DFT results

lithium niobite (LiNbO2) (P63/mmc, No. 194) was studied in GW (G₀W₀@PBE), where its computed minimum vertical band gap equals 2.443 eV.
europium monoxide (EuO) (R3m, No. 160) was studied in CHGNet 0.3.0 (machine-learned potential) (remark: not the ground state), where its cell volume per atom equals 21.0 Å³ per atom. In the lab, EuO (Fm-3m) shows a volume of 17.01 Å³/atom (diffraction).
Within LDA, As1 Ga2 N1 (P3m1, No. 156) (on the lattice of Ga2NP) is found to have a density of states N(E) averaged over approximately EF ± 0.2 eV of 0.125 states/eV per atom.
Within SevenNet-l3i5 (machine-learned potential), tetragonal perovskite BTO is found to have a cell volume per atom of 13.5 Å³ per atom. Experiment gives BaTiO3 (P4mm) a volume of 12.81 Å³/atom (298 K, diffraction).
Hg1 Mg1 S5 Zn3 (R3m, No. 160) was studied in PW91 (remark: without LO-TO splitting), where its highest phonon wavenumber at q = 0 (without LO–TO splitting) equals 387 1/cm.
Within revPBE, TiCoNiSi3 (R3m) (+2% biaxial strain in the (0001) plane) is found to have a density of states N(E) averaged over approximately EF ± 0.2 eV of 0.458 states/eV per atom.
Within RPBE, YAlN2 (P3m1) is found to have a hole conductivity effective mass (directional harmonic mean) of 2.149 mₑ.
Hf1 O6 Sr2 Ti1 (Amm2, No. 38) was studied in WC, where its formation energy equals -3.49 eV per atom.
Within MACE-MPA-0 (machine-learned potential), Bi1 Ge2 Sb3 Te8 (Cm, No. 8) (at 4 GPa) is found to have a cell volume per atom of 28.4 Å³ per atom.
Cd1 O4 Sn3 (P4mm, No. 99) was studied in rev-vdW-DF2, where its hole conductivity effective mass (directional harmonic mean) equals 0.952 mₑ.
La1 Na1 O4 V1 (I4mm, No. 107) (no spin) was studied in PBE, where its cell length a equals 3.804 Å, its unit-cell edge length c equals 12.25 Å, its calculated density equals 5.188 g/cm3 and its average nearest-neighbor distance ⟨dNN⟩ equals 2.046 Å.
Li2Ni3C (P4332) was studied in PBE, where its cell volume per atom equals 9.8 Å³ per atom.
ceria (cerium dioxide) (Fm-3m, No. 225) was studied in PBE, where its computed minimum vertical band gap equals 1.938 eV. Experiment gives it a smallest direct gap of 3.37 eV (fluorite, powder, diffuse reflectance).
Within GFN1-xTB (tight binding), TiMo2TaS8 (Pmm2) (remark: doubtful: it relaxed to a cell whose proportions differ from the given one's by over 8%) is found to have a density of states N(E) averaged over approximately EF ± 0.4 eV of 0.595 states/eV per atom.
Pb3 Si5 (P3m1, No. 156) (+1.5% shear strain between [11-20] and [1-100]) was studied in rev-vdW-DF2, where its average nearest-neighbor distance ⟨dNN⟩ equals 2.491 Å, its smallest first-neighbour distance of silicon equals 2.324 Å and its d_max from Si to its first coordination shell equals 2.348 Å.
As2 F12 K1 Rb1 (P-1, No. 2) (+1.6% biaxial strain in the (001) plane) was studied in MACE-MPA-0 (machine-learned potential), where its strain energy equals 0.636 meV atom⁻¹ and its average in-plane stress (tensile positive) equals 0.386 GPa.
Within PBE0@PBE, monoclinic hafnia (+1.8% shear strain between [001] and [010]) is found to have a computed energy gap of 6.60 eV. In the lab, unstrained HfO2 (monoclinic, P21/c) shows a band gap of 6.0 eV (approximate).
Within LDA, SrNiO2 (Cmcm) (spins ferromagnetic) is found to have a net magnetization of 0.09 μB/atom.
Within PBE, C1 Hf4 N4 Zr1 (R3m, No. 160) (+1% biaxial strain in the (0001) plane) is found to have a computed energy gap of 0.00 eV.
Nb4 O1 P2 (P-6m2, No. 187) was studied in MACE-MPA-0 (machine-learned potential), where its cell volume per atom equals 15.3 Å³ per atom.
Within PBEsol, Al1 In2 N5 Sc2 (R3m, No. 160) is found to have a computed energy gap of 0.92 eV.
Within PBEsol, Zn2GaSc3O8 (R-3m) is found to have a calculated density of 4.795 g/cm3, an average nearest-neighbor distance ⟨dNN⟩ of 2.018 Å, a cell length a of 6.145 Å, a unit-cell edge length c of 14.72 Å and a mean distance between the scandium site and the 6 closest atoms of 2.096 Å.
Within PBE, Cu1 Pd1 Sn8 (C222, No. 21) (-1.2% uniaxial strain along [100]) is found to have a density of states N(E) averaged over approximately EF ± 0.2 eV of 0.417 states/eV per atom and a tension-positive uniaxial stress of -0.637 GPa.
Within LAK, rock-salt HfN (Fm-3m) is found to have a cell volume per atom of 11.7 Å³ per atom. Experiment gives it a volume of 11.53 Å³/atom (diffraction).
Lu1 Mn2 Si2 (I4/mmm, No. 139) was studied in SCAN, where its net magnetization equals 0.88 μB/atom.
Within MACE-MPA-0 (machine-learned potential), MnCoB2 (Pmn21) is found to have a GH of 165.0 GPa and a VRH Young's modulus of 399.2 GPa.
Within PBE, C2 Hf4 N3 Ti1 (R3m, No. 160) (+0.75% uniaxial strain along [0001]) is found to have a density of states N(E) averaged over approximately EF ± 0.2 eV of 0.255 states/eV per atom.
D022 niobium trialuminide (I4/mmm, No. 139) was studied in PBEsol, where its calculated density equals 4.609 g/cm3, its average nearest-neighbor distance ⟨dNN⟩ equals 2.704 Å, its cell length a equals 3.823 Å, its unit-cell edge length c equals 8.569 Å and its mean distance between the niobium site and the 12 closest atoms equals 2.815 Å. In experiments on it, a = 3.845, c = 8.601 Å (D0_22). In experiments on NbAl3 (DO22, I4/mmm), the density is 4.5 g/cm³ (approximate).
Within PBEsol, anatase (titanium dioxide) (remark: without LO-TO splitting) is found to have a highest phonon wavenumber at q = 0 (without LO–TO splitting) of 622 1/cm. When TiO2 (I41/amd) is measured, the highest zone-centre phonon is 639 cm⁻¹ (anatase, powder, Raman).
Ir6 Nb1 W1 (P-6m2, No. 187) (+2% uniaxial strain along [0001]) was studied in PBEsol, where its cell length a equals 5.478 Å, its unit-cell edge length c equals 4.490 Å, its calculated density equals 20.35 g/cm3, its average nearest-neighbor distance ⟨dNN⟩ equals 2.719 Å, its smallest first-neighbour distance of iridium equals 2.693 Å and its d_max from Ir to its first coordination shell equals 2.785 Å.
Within PBE+D3(BJ), Ta4SnSe10 (R3m) (+1.2% biaxial strain in the (0001) plane) is found to have a cell length a of 3.520 Å, a unit-cell edge length c of 93.38 Å, a calculated density of 8.113 g/cm3, an average nearest-neighbor distance ⟨dNN⟩ of 2.634 Å, a smallest first-neighbour distance of selenium of 2.614 Å and a d_max from Se to its first coordination shell of 2.705 Å.
Within r2SCAN, ZnCdO2 (P4/mmm) (remark: without LO-TO splitting) is found to have a highest phonon wavenumber at q = 0 (without LO–TO splitting) of 491 1/cm.